compound, symmetry, case, theory, remark, highest phonon wavenumber at q = 0 (without LO–TO splitting) [cm-1], experiment
wurtzite InAs, -, "ε_[11-20] = +2%, uniaxial", r²SCAN, without LO-TO splitting, 209, "InAs (P63mc): highest zone-centre phonon 217.2 cm⁻¹ (nanostructure, 78 K, Raman scattering)"
Cd2Zn2S3Se, R3m, -, PET-OMAD-S (machine-learned potential), without LO-TO splitting, 324, -